Calculated properties

| Crystal | Space group | System | experiment | Method | Result |
|---|---|---|---|---|---|
| zinc-blende GaP | F-43m | - | hole mass 0.6 m_e (single value), shear modulus 58 GPa (zincblende, isotropic polycrystal average), Young's modulus 140 GPa, C11 141.2 GPa (single crystal, 300 K), C12 62 GPa | PBEsol | hole mass (harmonic mean over directions) 0.207 m_e; shear modulus (Hill average) 53.11 GPa; Young's modulus (Hill average) 132.1 GPa; elastic constant C11 135.3 GPa; elastic constant C12 61.08 GPa |
| L12 TaCo3 | - | ε_[001] = -1%, uniaxial | - | PBEsol | resistivity times mean free path, ρλ (in the basal plane) 9.364 10⁻¹⁶ Ω m²; resistivity times mean free path, ρλ (along c) 9.522 10⁻¹⁶ Ω m²; energy relative to the unstrained cell 1.023 meV/atom; uniaxial stress, positive in tension -2.825 GPa |
| Nb4Si2CN | P-3m1, #164 | - | - | PET-MAD-S 1.6 (machine-learned potential) | formation energy -0.7 eV/atom |
| hexagonal GaN | - | ε_[0001] = -3%, uniaxial | unstrained GaN (wurtzite, P63mc): band gap 3.5 eV | PBEsol | calculated smallest direct gap 1.951 eV |